DFT results

r²SCAN, at 300 K with vibrations predicts that cubic LuYCo4 in F-43m, #216 has a V(300 K) from r2SCAN with phonon contributions of 15.24 Å³/atom.
r²SCAN, at 300 K with vibrations predicts that perovskite praseodymium scandate has a V(300 K) from r2SCAN with phonon contributions of 13.29 Å³/atom. Experimentally, it has a volume of 13.01 Å³/atom (298 K, diffraction).